When Hf2CaSr2O7 (I4mm) is calculated with PBEsol0, the computed E_gap is 5.76 eV.
When WRb2Br6 (Fm-3m) is calculated with WC+SOC, the computed E_gap is 0.00 eV.
We ran LDA on ReMoP2Cl2 (P-6m2) (at 1 GPa) and found that its computed E_gap is 0.00 eV.
We ran GGA-PBE on ScIn2AlO6 (P-6m2) and found that its computed E_gap is 2.11 eV.
When CCoTS (Cu2CoSnS4) (Fmm2) (+2% uniaxial strain along [001]) is calculated with mBJ, the computed E_gap is 0.45 eV.
As measured, Cd0.25Zn0.75S (alloy, P63mc) has a band gap of 3.2 eV (film, optical absorption). We ran GLLB-SC on Zn3CdS4 (P3m1) (+2.4% uniaxial strain along [0001], other dimensions held) and found that its computed E_gap is 2.62 eV.
When AlIn2NSb2 (I-4m2) is calculated with r²SCAN, the computed E_gap is 0.00 eV.
We ran PW91 on AgCdO2 (R-3m) and found that its computed E_gap is 0.00 eV.
We ran GGA-PBEsol on ZrTiCa2O6 (P4/mmm) and found that its computed E_gap is 2.41 eV.
When a nanosheet of HgZnBr4 (+2.4% biaxial strain in its plane) is calculated with HSE06@PBE, the computed E_gap is 3.23 eV.
When SnZnSeTe (R3m) is calculated with GGA-PBEsol, the computed E_gap is 0.00 eV.
We ran GGA-PBE on Ga4Se3Te3 (C2) and found that its computed E_gap is 0.62 eV.
Experimentally, SiO2 (P42/mnm) has an optical gap of 8.75 eV (single crystal, 290 K, optical absorption threshold). We ran GGA-PBEsol on rutile-type silicon dioxide and found that its computed E_gap is 5.02 eV.
When InScYN3 (I4mm) is calculated with WC, the computed E_gap is 0.56 eV.
In experiments on HfO2 (phase not stated), the band gap is 5.6 eV. We ran GW (G₀W₀@PBEsol) on anatase hafnium dioxide and found that its computed E_gap is 6.39 eV.
Experimentally, KCl (NaCl structure, Fm-3m) at ambient pressure has a band gap of 8.5 eV (approximate value). We ran GW (G₀W₀@LDA) on rocksalt potassium chloride (at 4 GPa) and found that its computed E_gap is 8.57 eV.
We ran HSE06@PBE on SnGeO4 (Cmmm) (+3% uniaxial strain along [100]) and found that its computed E_gap is 2.55 eV.
As measured, SrSnO3 (orthorhombic, Pnma) at ambient pressure has an optical gap of 3.88 eV (powder, UV-Vis reflectance). When cubic strontium stannate (Pm-3m) (at 8 GPa) is calculated with WC, the computed E_gap is 1.83 eV.
We ran revPBE on half-Heusler BiPtDy (remark: not the ground state) and found that its computed E_gap is 0.00 eV.
We ran HSE06@PBE on MgZnGe2O6 (R3) and found that its computed E_gap is 4.89 eV.
When AuAg2In (Fm-3m) is calculated with GGA-PBEsol, the computed E_gap is 0.00 eV.
We ran LDA on AlAg2Co (P3m1) (at 10 GPa) and found that its computed E_gap is 0.00 eV.
Measurements on AgInSe2 (chalcopyrite, I-42d) find a band gap of 1.24 eV (direct). We ran r²SCAN on CuAu-ordered silver indium diselenide and found that its computed E_gap is 0.17 eV.
When Ga4SbP3 (P-43m) is calculated with HSE, the computed E_gap is 1.11 eV.
When unstrained Mo2N (phase not stated) is measured, the band gap is 0 eV (a metal, no gap). When dimolybdenum nitride (Mo2N) (R-3m) (+1.12% shear strain between [0001] and [1-100]) is calculated with GGA-PBEsol, the computed E_gap is 0.00 eV.
We ran LDA on SnTiSr2O6 (Pmm2) (at 7.5 GPa) and found that its computed E_gap is 2.06 eV.
We ran GGA-PBEsol on PbTlI2Br (P4/mmm) (at 6 GPa) (remark: doubtful: the gap is so narrow that the bands may be crossed or inverted) and found that its computed E_gap is 0.04 eV.
When α-sodium metaaluminate (+1% uniaxial strain along [1-100], other dimensions held) is calculated with GGA-PBEsol, the computed E_gap is 4.81 eV.
We ran GW (G₀W₀@PBE) on CdAs2O6 (P-31m) (+3% biaxial strain in the (0001) plane) and found that its computed E_gap is 3.26 eV.
Measurements on GaN (wurtzite, P63mc) find a band gap of 3.39 eV (298 K). We ran r²SCAN on rocksalt gallium(III) nitride and found that its computed E_gap is 1.11 eV.
When Ru4LaP12 (Im-3) is measured, the band gap is 0 eV (a metal, no gap). When filled skutterudite Ru4LaP12 is calculated with GGA-PBEsol, the computed E_gap is 0.00 eV.
We ran LDA on PbSn4SeTe4 (I4/mmm) (+2% biaxial strain in the (001) plane, other dimensions held) and found that its computed E_gap is 0.00 eV.